How well do first-principles methods describe C6H8O2 (C2/m)?

Volume: calculated: r²SCAN+rVV10 7.71 Å³/atom | lab: 8.25 Å³/atom (190 K, diffraction)